Q: What does LDA give for an ultrathin sheet of PtNiS₂ in R3m (2 layers)?
A: The calculated band gap is 0.00 eV.

Q: What does HSE06@PBE give for the ordered Cd₀.₅Zn₀.₅Se(112̄0) surface in P3m1 (6.1 Å film)?
A: The calculated band gap is 2.93 eV.
Experiment gives bulk Cd0.5Zn0.5Se (alloy, F-43m) a band gap of 2.1 eV (experimental value quoted from Adachi's 2009 compilation).

Q: What does HSE06 give for Pb₃SSe₂ in Immm?
A: The calculated band gap is 0.72 eV.

Task: estimate the revPBE result for a sheet of 1T-HfSe2 in P-3m1 (3 layers).
Answer: calculated band gap 0.49 eV
In the lab, bulk HfSe2 (P-3m1) shows a band gap of 1.13 eV.

Task: estimate the HSE06@PBE result for W₂SSe₂Te in Cm.
Answer: calculated band gap 1.25 eV

Q: What does B3LYP give for the Cs₂TiBrICl₄(100) surface in I4mm (14.8 Å film)?
A: The calculated band gap is 2.70 eV.

Q: What does HSE06@PBE give for the ordered Ga₀.₇₅Al₀.₂₅As(010) surface in Cm (10.2 Å film)?
A: The calculated band gap is 1.88 eV.
In the lab, Ga0.75Al0.25As (alloy, F-43m) shows a band gap of 1.81 eV (film, 300 K, direct, reflectivity).

Task: estimate the MS2 result for InAlO₃ in C2/m.
Answer: calculated band gap 2.42 eV

Q: What does optB88-vdW give for an ultrathin sheet of WMoS₂Se₂ in Cm (2 layers)?
A: The calculated band gap is 0.79 eV.
When WMoS2Se2 (alloy, P63/mmc) is measured, the optical gap is 1.74 eV (nanostructure, UV-Vis absorbance).

Task: estimate the PBEsol result for the NaGeNO(100) surface in Pca2₁ (8.4 Å film).
Answer: calculated band gap 2.25 eV

Task: estimate the PBE result for the ordered Sc₀.₆Al₀.₄N(110) surface in C2/m (11.6 Å film).
Answer: calculated band gap 0.68 eV

Task: estimate the HSE06@PBE result for an ultrathin sheet of In₅GaTe₂Se₄.
Answer: calculated band gap 1.80 eV